{"formula": "calcia", "case": "(111) biaxial strain, ε = +1.6%", "xc": "r2SCAN", "volume [Å³/atom]": 14.1, "experiment": "unstrained CaO (Fm-3m): volume = 13.91 Å³/atom (diffraction)"}
{"formula": "Al4PAs2Sb", "sg": "No. 121", "xc": "PBEsol", "formation energy [eV/atom]": -0.37}